Computed values

Y₂SbTe in P4/mmm by DFT (PBEsol) => DOS near E_F (about ±0.2 eV) 0.370 states/eV per atom, ⟨v_F⟩ 7.232 10⁵ m/s, shear modulus (VRH average) 37.62 GPa, VRH-averaged elastic modulus E 95.32 GPa, C11 114.7 GPa, C12 72.12 GPa
Ti₃NbFe₂ in P4/mmm by MGGAC => DOS near E_F (about ±0.2 eV) 0.488 states/eV per atom
BaIrSnGe in P4/nmm by r2SCAN meta-GGA => DOS near E_F (about ±0.2 eV) 0.365 states/eV per atom
Mg4Cu2Zn in R-3m, (0001) surface, 7.0 Å film by r2SCAN meta-GGA (remark: doubtful) => DOS near E_F (about ±0.2 eV) 0.360 states/eV per atom
La₈CuSn₂ in P-1, (010) surface plane, thickness t = 19.3 Å by HSE06 hybrid DFT => DOS near E_F (about ±0.2 eV) 0.730 states/eV per atom
TaWO4, (100) film, about 8 Å thick ({001} on the underlying tetragonal axes), with Mo for the outermost Ta by DFT (PBEsol) => DOS near E_F (about ±0.2 eV) 0.287 states/eV per atom
YTi₂S₄I in P4/mmm, (101) surface plane, thickness t = 4.1 Å by DFT (PBEsol) => DOS near E_F (about ±0.2 eV) 0.852 states/eV per atom
NiAlNO in P4/nmm by DFT-LDA => DOS near E_F (about ±0.2 eV) 0.514 states/eV per atom
rock-salt CrN in Fm-3m by r2SCAN meta-GGA (remark: not the ground state) => DOS near E_F (about ±0.2 eV) 0.429 states/eV per atom, ⟨v_F⟩ 2.340 10⁵ m/s, spin polarization near E_F 82.70 %, largest local spin magnetic moment μ_spin 2.870 Bohr magnetons; vs experiment: ordered moment = 2.4 μB (for Cr, in the orthorhombic phase below the Néel point, by neutron diffraction)
Fe₅Co₃ in I4/mmm, (100) surface plane, thickness t = 9.9 Å by DFT (PBEsol) => DOS near E_F (about ±0.2 eV) 0.683 states/eV per atom, largest local spin magnetic moment μ_spin 2.838 Bohr magnetons
NiS₂, (100)-oriented film, thickness ~9 Å, Te replacing the outermost S atoms by DFT-LDA => DOS near E_F (about ±0.2 eV) 0.662 states/eV per atom
IrB, (100)-oriented film, with a thickness of about 8 Å by DFT-LDA (remark: doubtful) => DOS near E_F (about ±0.2 eV) 0.502 states/eV per atom